Simulation summary

According to revPBE, orthorhombic Fe₂BaSe₃ in Pnma has a spin moment at the Fe site of 2.96 Bohr magnetons. When it is measured, the ordered moment is 2.8 μB (orthorhombic Pnma, powder, for Fe, neutron scattering). At the PBE0 level, L12 Ni₃Fe in Pm3̄m shows a spin moment at the Fe site of 3.56 Bohr magnetons and a spin moment at the Ni site of 1.01 Bohr magnetons. In the lab, it shows an ordered moment of 2.97 μB (for Fe, neutron diffraction) and an ordered moment of 0.62 μB (Cu3Au type, for Ni, ordered, neutron diffraction). At the HSE06+D3 level, orthorhombic FeYO₃ in Pnma shows a spin moment at the Fe site of 3.96 Bohr magnetons. According to r²SCAN0, PbFeO(BO3) in Pnma has a spin moment at the Fe site of 4.06 Bohr magnetons. At the HSEsol level, monoclinic FeK₂Ge₃Se₈ in P2₁ shows a spin moment at the Fe site of 3.45 Bohr magnetons. According to LAK, spinel Fe₂ZnO₄ in Fd3̄m has a spin moment at the Fe site of 4.00 Bohr magnetons and a spin moment at the O site of 0.32 Bohr magnetons. Measurements on it find an ordered moment of 4 μB (spinel, for Fe, extrapolated to 0 K). According to B3LYP, calcite-type FeCO₃ has a spin moment at the Fe site of 3.48 Bohr magnetons. Experiment gives it an ordered moment of 5 μB (calcite type, for Fe, neutron diffraction). At the GGA-PBEsol level, hexagonal FeGe in P6/mmm shows a spin moment at the Fe site of 1.40 Bohr magnetons. In the lab, it shows an ordered moment of 1.67 μB (hexagonal, for Fe, 4.2 K).